* tetragonal Ga2BAs3 (I-4m2, no. 119): PBE volume 20.3 Å³ per atom
* zincblende BeS, +2.4% uniaxial strain parallel to [111]: LDA volume 14.1 Å³ per atom
* monoclinic Mg2SrSb2 (C2/m, no. 12): PET-OMAD-S (machine-learned potential) volume 29.5 Å³ per atom; vs measured: Mg2SrSb2 (P-3m1): volume = 29.96 Å³/atom (diffraction)
* cubic Cs4IBr3 (Im-3m, no. 229): PBEsol volume 40.5 Å³ per atom